Simulation summary

## WC-type tungsten mononitride, -1% (10-10) biaxial strain
DFT-HSE06 results
calculated VBM–CBM gap: 0.00 eV

## WTa2Mo6 (P-31m)
DFT-HSE06 results
calculated VBM–CBM gap: 0.00 eV

## Zn5S2Se3 (Imm2)
DFT (LDA) results
calculated VBM–CBM gap: 1.29 eV
measured: ZnS0.4Se0.6 (alloy, F-43m): band gap = 2.83 eV (film, optical transmittance)

## SrThBr6 (R-3), -2% (0001) biaxial strain
optB88-vdW results
calculated VBM–CBM gap: 3.89 eV